Simulation summary

BiTi₃ (space group P6₃/mmc, #194) (under biaxial strain of +2% in the (0001) plane) was studied in PET-OMAD-S (machine-learned potential), where its volume equals 18.5 Å³ per atom.
Within optB86b-vdW, SbNiS₃ (space group C2/m, #12) (pressure: 4.5 GPa) is found to have a density of states within about 0.2 eV of the Fermi level of 0.454 states/eV per atom.
rock-salt tin monophosphide (uniaxial strain ∥ [001]: +3%) was studied in GGA-PBE, where its volume equals 22.2 Å³ per atom.
pyrite-type platinum diantimonide (space group Pa-3, #205) (under biaxial strain of +1% in the (001) plane) was studied in PET-OMat-S (machine-learned potential), where its energy relative to the unstrained cell equals 2.993 meV/atom and its mean in-plane stress, positive in tension equals 1.984 GPa.
Within GGA-PBE, Zr₂Sr₂P₃Cl₃ (space group Amm2, #38) (pressure: 1 GPa) is found to have a volume of 24.2 Å³ per atom.
Within GGA-PBEsol, PtCoO2 (space group R-3m) is found to have a formation energy of -0.94 eV per atom.
HfVTi2O8 (space group Pmm2) was studied in PBEsol+U, where its net magnetic moment equals 0.08 μB per atom.
AlBN₂ (space group P-6m2, #187) (pressure: 6 GPa) was studied in GW (G₀W₀@LDA), where its calculated smallest direct gap equals 3.328 eV.
Within SevenNet-l3i5 (machine-learned potential), InV₂C (space group P6₃/mmc, #194) (under biaxial strain of +1.5% in the (0001) plane) is found to have an energy relative to the unstrained cell of 4.306 meV/atom and a mean in-plane stress, positive in tension of 3.356 GPa.
Within MACE-MPA-0 (machine-learned potential), InGaAlP3 (space group Cm) is found to have a volume of 22.7 Å³ per atom.
Within GGA-PBEsol, CdZnO2 (space group Pmc21) (+2.25% biaxial strain in the (010) plane) is found to have a longest distance from Cd to its first shell of neighbours of 2.225 Å and a strain normal to the (010) plane of -2.901 %.
Within GGA-PBEsol, anduoite (ruthenium diarsenide) (remark: without LO-TO splitting) is found to have a highest zone-center phonon frequency of 306 cm⁻¹.
In the lab, Mg2Si (Fm-3m) shows a band gap of 0.8 eV (approximate value). Within GW (G₀W₀@PBE), antifluorite magnesium silicide is found to have a calculated band gap of 0.62 eV.
Within PET-OMat-S (machine-learned potential), WMoN2 (space group P-3m1) (+1% biaxial strain in the (0001) plane) is found to have a volume of 10.3 Å³ per atom.
Within PBE+D3(BJ), SnCdO₂ (space group P4mm, #99) is found to have a mean electron effective mass of 0.36 electron masses.
Within BLYP+SOC, a sheet of Sn₃BaO₄ (in the unit cell of PbSn₃O₄) (remark: doubtful) is found to have an ionization potential of 5.23 eV.
InAl₃Cd₂Se₈ (space group C2, #5) was studied in HSE06@PBE, where its calculated smallest direct gap equals 2.566 eV.
Within r²SCAN, α-germanium telluride (pressure: 6 GPa) is found to have a change in volume of -12.02 %.
Al4SeS3 (space group P3m1) (on the lattice of Ga4SeS3) was studied in PBE+D3(BJ), where its calculated band gap equals 1.11 eV.
As measured, Pt2ErSi2 (CuBe2Ge2 type, P4/nmm) has an ordered moment of 8.25 μB (for Er, Mössbauer spectroscopy). Pt₂ErSi₂ (space group I4/mmm, #139) was studied in r²SCAN+D3(BJ)-ATM, where its density of states within about 0.2 eV of the Fermi level equals 0.861 states/eV per atom, its spin polarisation near the Fermi level equals -33.43 % and its largest spin moment on one atom equals 2.847 μB.
Within GGA-PBE, SnPbLa₂O₆ (space group R-3, #148) is found to have a bulk modulus of 85 GPa.
Within GGA-PBEsol, Mo₃W (space group P2/m, #10) (under biaxial strain of +1.5% in the (001) plane) is found to have a volume of 15.7 Å³ per atom.
TaScBa₂O₆ (space group P4/mmm, #123) was studied in DFT-LDA, where its volume equals 13.4 Å³ per atom.
Experiment gives PbTiO3 (P4mm) a density of 7.9 g/cm³ (single crystal). lead titanate (PbTiO₃) (space group R3m, #160) was studied in GGA-PBE, where its density equals 7.783 g/cm³, its mean distance to the nearest neighbour equals 1.997 Å, its lattice constant a equals 5.640 Å, its lattice constant c equals 7.041 Å and its mean distance from the Pb site to its 12 nearest neighbours equals 2.859 Å.
TaFeLaKO₆ (space group F-43m, #216) was studied in r²SCAN, where its volume equals 12.5 Å³ per atom.
Within MACE-MPA-0+D3(BJ) (machine-learned potential), InGaS2 (space group P-6m2) (remark: without LO-TO splitting) is found to have a highest zone-center phonon frequency of 327 cm⁻¹.
NbBiSr₂O₆ (space group Amm2, #38) was studied in r²SCAN+rVV10, where its volume equals 22.4 Å³ per atom.
FeMnAs (space group P-62m, #189) was studied in AM05 (remark: doubtful: it includes the strain energy of another functional's geometry), where its formation energy equals -0.23 eV per atom.
SnSi₇C₄Ge₄ (space group P3m1, #156) (pressure: 20 GPa) was studied in GGA-PBE (remark: doubtful: the cells may differ in a second way, such as a distortion that only some of them made, so their differences needn't come from the stated change), where its density of states within about 0.4 eV of the Fermi level equals 0.271 states/eV per atom.
Experiment gives unstrained InGaZnO4 (R-3m) an electron mass of 0.2 m_e (Seebeck coefficient against carrier density). InGaZnO4 (space group R3m) (+0.75% biaxial strain in the (0001) plane) was studied in GGA-PBE, where its mean electron effective mass equals 0.18 electron masses.
Within GGA-PBE, In₂Tl₂IClBr₂ (space group P4mm, #99) (uniaxial strain ∥ [110]: -1.2%) is found to have a lattice constant a of 5.744 Å, a lattice constant c of 8.515 Å, a density of 5.677 g/cm³, a mean distance to the nearest neighbour of 3.264 Å, a shortest distance from Br to its first shell of neighbours of 3.226 Å and a longest distance from Br to its first shell of neighbours of 4.361 Å.
Within SevenNet-0+D3(BJ) (machine-learned potential), a sheet of tungsten disulfide (WS₂) (biaxially strained in plane by -1%) is found to have an energy relative to the unstrained cell of 3.216 meV/atom and a mean in-plane stress, positive in tension of -1.827 N/m.